Simulation summary

* InRh₂Zn [No. 123], biaxial ε_∥ = +1%, (110) plane: PET-OMat-S (machine-learned potential) volume 15.5 Å³ per atom
* Al₂CuRh [No. 123]: HSE06 mean density of states in a window of roughly ±0.4 eV centred on E_F 0.291 states/eV per atom, highest zone-center phonon frequency of the computed cell 329.0 cm^-1
* IrLa [No. 166], constrained to the LaCo lattice: PBEsol calculated bandgap 0.00 eV
* MoNb₃W₂ [No. 10]: PET-OMat-S (machine-learned potential) incompressibility 222 GPa
* Pb2AuI7 [P-1]: PBEsol (remark: doubtful) average high-frequency dielectric constant 9.041, directionally averaged long-wavelength refractive index 3.007
* PtTa [No. 129]: EAM (force field) (remark: doubtful: it relaxed to a cell whose proportions differ from the given one's by over 8%) incompressibility 191 GPa
* AgAuNi₂ [No. 225]: LDA volume 13.2 Å³ per atom
* MgCd3Te2SSe [Pm]: PBEsol volume 29.6 Å³ per atom
* CN [Pnnm], +0.5% biaxial strain in the (010) plane: r²SCAN E_strain 0.890 meV/atom, mean biaxial stress (tension positive) 5.098 GPa
* 1T-titanium diselenide [No. 164], -1.2% axial strain in the [1-100] direction: HSE06+D3(BJ) calculated bandgap 0.00 eV [measured: unstrained TiSe2 (P-3m1): band gap = 0.07 eV]
* Al₂As₃CdGeSb [No. 8]: HSE06 calculated bandgap 1.36 eV
* Ir₂Ru₄TaW [No. 12]: MS-PBEl volume 14.3 Å³ per atom
* molybdenum diarsenide [No. 12], input structure in space group C2/m: HSE06 mean density of states in a window of roughly ±0.2 eV centred on E_F 0.207 states/eV per atom
* Br₆Cs₂Pu [No. 164]: PET-OMat-S (machine-learned potential) incompressibility 7 GPa
* Cu₂GaMg [No. 123]: r²SCAN mean density of states in a window of roughly ±0.2 eV centred on E_F 0.256 states/eV per atom, Fermi velocity averaged over the Fermi surface 11.14 10⁵ m/s
* NbTa2VC2 [Pm]: r²SCAN volume 13.2 Å³ per atom